{"formula": "TiNiSi2", "sg": "Pmn2_1, #31", "case": "(1 0 0) facet, 9.5 Å film", "xc": "DFT-LDA", "density of states within about 0.2 eV of the Fermi level [states/eV per atom]": 0.486}
{"formula": "NiCu", "sg": "C2/m", "case": "(100) surface, 16.2 Å film", "xc": "revPBE", "net moment [μB per atom]": 0.1}
{"formula": "MoRu", "sg": "Pm-3m", "case": "(110) surface, 6.6 Å film", "xc": "DFT (PBE)", "work function [eV]": 4.6}
{"formula": "ZrSnSe4", "sg": "Imma, #74", "case": "neutral Se antisite on the Sn site, 24-atom cell", "xc": "DFT (PBEsol)", "density of states within about 0.4 eV of the Fermi level [states/eV per atom]": 0.264}
{"formula": "TiW", "sg": "Cmmm, #65", "case": "(1 0 0) facet, 7.8 Å film", "xc": "DFT (PBEsol)", "surface energy [J/m²]": 2.9}
{"formula": "AuMnSn", "sg": "F-43m", "xc": "rev-vdW-DF2", "density of states within about 0.4 eV of the Fermi level [states/eV per atom]": 0.310, "spin polarisation near the Fermi level [%]": 31.04, "largest spin moment on one atom [μB]": 3.916, "experiment": "ordered moment 3.8 μB (for Mn)"}
{"formula": "Mo3GeSi5", "sg": "Fmm2, #42", "xc": "DFT (PBEsol)", "density of states within about 0.4 eV of the Fermi level [states/eV per atom]": 0.136}
{"formula": "AgTaS3", "sg": "Cmcm", "xc": "r2SCAN meta-GGA", "volume [Å³ per atom]": 19, "experiment": "volume 18.39 Å³/atom (diffraction)"}
{"formula": "AlBNP", "sg": "Pmm2, #25", "case": "C-on-N substitution, 25% C", "xc": "rSCAN", "density of states within about 0.4 eV of the Fermi level [states/eV per atom]": 0.122}
{"formula": "VCoCu", "sg": "I4mm, #107", "case": "(1 0 0) facet, 4.5 Å film", "xc": "DFT (PBE)", "mean distance to the nearest neighbour [Å]": 2.371, "distance between the film's outermost nuclei [Å]": 3.339, "shortest distance between two atoms [Å]": 2.244}
{"formula": "W2S3Se", "sg": "Pm, #6", "xc": "HSE06@PBE", "calculated band gap [eV]": 1.3}
{"formula": "wurtzite indium(III) phosphide", "xc": "HSE06@PBE", "calculated band gap [eV]": 1.2, "experiment": "InP (P63mc): band gap 1.42 eV (nanostructure, 300 K, photoluminescence)"}
{"formula": "In2SeS", "sg": "P-3m1, #164", "case": "freestanding sheet, 2 layers", "xc": "PBE+D3(BJ)", "mean distance to the nearest neighbour [Å]": 2.598, "height between the outermost atoms [Å]": 13.44, "mean spacing of the layers [Å]": 8.072}
{"formula": "hexagonal caesium cadmium bromide", "case": "Sb-on-Cd substitution, 1 in 6", "xc": "SCAN", "largest spin moment on one atom [μB]": 0.316}
{"formula": "InAl3AsPSb2", "sg": "Pmm2", "case": "neutral In-on-P antisite, 32-atom cell", "xc": "revTPSS", "calculated widest gap near the Fermi level [eV]": 0.272, "calculated gap between filled and empty levels [eV]": 0.000}
{"formula": "ZrGeTe", "sg": "P4/nmm", "case": "(100) surface, 5.8 Å film", "xc": "HSE06+D3(BJ)", "remark": "doubtful: the step to a band edge, which was taken from another method's bands, may not hold here", "calculated band gap [eV]": 0.0, "experiment": "bulk ZrGeTe (tetragonal ZrSiS-type (PbFCl-type), P4/nmm): band gap 0 eV (metallic, no gap)"}
{"formula": "NbMoSe3Te", "sg": "P3m1, #156", "case": "neutral missing Mo atom, 24-atom cell", "xc": "rev-vdW-DF2", "density of states within about 0.4 eV of the Fermi level [states/eV per atom]": 0.856}
{"formula": "PtNi2", "sg": "I4/mmm, #139", "case": "(1 1 0) facet, 5.6 Å film", "xc": "DFT (PBEsol)", "work function [eV]": 5.3}
{"formula": "Zr2GeSiO8", "sg": "I-4, #82", "case": "neutral missing O atom (next to 1 Si), 24-atom cell, from the pure elements", "xc": "DFT-LDA", "remark": "doubtful: it includes the strain energy of another functional's geometry", "defect formation energy [eV]": 6.4}
{"formula": "CoCu", "sg": "P-6m2, #187", "case": "(11-20) facet, 8.6 Å film", "xc": "DFT (PBEsol)", "calculated band gap [eV]": 0.0}
{"formula": "Heusler ZrCo2Sn", "xc": "DFT (PBEsol)", "net moment [μB per atom]": 0.5, "experiment": "saturation moment per atom 0.45 μB (polycrystal, SQUID magnetometry)"}
{"formula": "Sb2S3", "case": "I substituting for S (6-fold site) in a sheet, under -0.5% of biaxial strain in its plane, 16.7% I", "xc": "DFT (PBEsol)", "height between the outermost atoms [Å]": 8.809, "mean distance from the doped site to its 6 nearest neighbours [Å]": 3.353, "change in area per atom [%]": 0.000}
{"formula": "In2Ga3Al3N8", "sg": "Pm", "case": "Mn substituting for Al (site 2 of 3), 1 in 6", "xc": "PET-OMat-S (machine-learned potential)", "substitution energy [eV]": 3.2}
{"formula": "Hf3ZrO8", "sg": "Amm2", "case": "Sc substituting for Hf (site 1 of 2), 1 in 6", "xc": "DFT (PBE)", "remark": "doubtful: the moment doesn't fit the electron count, so bands are partly filled on this k-mesh", "net spin moment of the cell [μB]": 0.878, "largest spin moment on one atom [μB]": 0.081}
{"formula": "holmium bismuthide", "sg": "Fm-3m, #225", "case": "(0 0 1) facet, 6.3 Å film", "xc": "DFT (PBE)", "remark": "doubtful: the cells may be in different spin or electronic states, so their differences needn't come from the stated change", "density of states within about 0.2 eV of the Fermi level [states/eV per atom]": 2.541, "spin polarisation near the Fermi level [%]": -94.51, "largest spin moment on one atom [μB]": 3.929}
{"formula": "BaSnS2", "sg": "P2_1/c, #14", "case": "(0 1 0) facet, 18.0 Å film", "xc": "HSE06@PBE", "electron affinity [eV]": 1.7}
{"formula": "In3GaSe3S", "sg": "P3m1", "case": "neutral S vacancy, 32-atom cell, from the pure elements", "xc": "rVV10", "defect formation energy [eV]": 2.5}
{"formula": "Zr4CP4", "sg": "I4/mmm", "case": "(100) surface, 4.6 Å film", "xc": "HSE06+D3(BJ)", "calculated band gap [eV]": 1.1}
{"formula": "ZnSnPAs", "sg": "R3m, #160", "xc": "PET-OMAD-S (machine-learned potential)", "remark": "without LO-TO splitting", "top optical phonon [cm⁻¹]": 316}
{"formula": "HfWO4", "sg": "P-1, #2", "case": "(1 0 0) facet, 10.0 Å film", "xc": "DFT (PBE)", "surface energy [J/m²]": 1.6}
{"formula": "Sn4SeSO6", "sg": "R3m, #160", "xc": "MACE-MPA-0 (machine-learned potential)", "energy of formation [eV per atom]": -1.3}
{"formula": "SnGeSe2", "case": "freestanding sheet", "xc": "revPBE", "remark": "doubtful: it relaxed to a cell whose proportions differ from the given one's by over 8%", "calculated band gap [eV]": 1.4}